First-principles data

Task: estimate the CHGNet 0.3.0 (machine-learned potential) result for MnFeNi2 (space group I-4m2) (+3.6% (001) biaxial strain) (remark: not the ground state; doubtful: it relaxed to a cell whose proportions differ from the given one's by over 8%).
Answer: volume 11.4 Å³ per atom

Task: estimate the r2SCAN+D3(BJ) result for SnPtSe4 (space group P2/m) (+1% (100) biaxial strain).
Answer: volume 23.8 Å³ per atom

Q: What does r2SCAN give for ordered In0.5Ga0.5P0.25As0.75 (space group R3m)?
A: The volume is 24.9 Å³ per atom.

Task: estimate the PET-OMAD-S (machine-learned potential) result for Sc2V2PtCu (space group P4/mmm) (at p = 4 GPa).
Answer: volume 15.4 Å³ per atom

Q: What does PBEsol give for Bi3Se4Br (space group C2/m)?
A: The volume is 28.0 Å³ per atom.

Q: What does PBEsol give for eta-AuSn4 (space group Ccce) (+1.6% (010) biaxial strain)?
A: The volume is 25.1 Å³ per atom.
When unstrained AuSn4 (Aea2) is measured, the volume is 24.84 Å³/atom (diffraction).

Task: estimate the PBE result for YGaO3 (space group C2/m).
Answer: volume 13.0 Å³ per atom

Task: estimate the MACE-MPA-0 (machine-learned potential) result for Hf2CoPt3Si4 (space group P-4m2) (+3% (001) biaxial strain).
Answer: volume 15.6 Å³ per atom

Q: What does PBEsol give for CuAuO2 (space group R-3m)?
A: The volume is 14.0 Å³ per atom.

Q: What does PBEsol give for ordered Ba0.5Sr0.5Hf0.5Ti0.5O3 (space group Pmmm) (+0.75% axial strain in the [001] direction)?
A: The volume is 13.2 Å³ per atom.

Q: What does PET-OMat-S (machine-learned potential) give for Hf4Co7Ge6 (space group Im-3m) (-1.2% (110) biaxial strain)?
A: The volume is 14.0 Å³ per atom.

Q: What does RPBE give for B2 RhIn?
A: The volume is 17.5 Å³ per atom.
In the lab, RhIn (Pm-3m) shows a volume of 16.32 Å³/atom (diffraction).

Q: What does PBEsol give for alpha-HScO2 (space group Pnma)?
A: The volume is 9.7 Å³ per atom.

Q: What does PBEsol give for O3-LiMoO2?
A: The volume is 8.8 Å³ per atom.

Q: What does PBEsol give for Ti3AlN (space group Pm-3m) (+3% uniaxial strain along [110])?
A: The volume is 13.7 Å³ per atom.

Q: What does SevenNet-0 (machine-learned potential) give for FeBiCl (space group Pmn2_1) (remark: doubtful: it relaxed to a cell whose proportions differ from the given one's by over 8%)?
A: The volume is 24.0 Å³ per atom.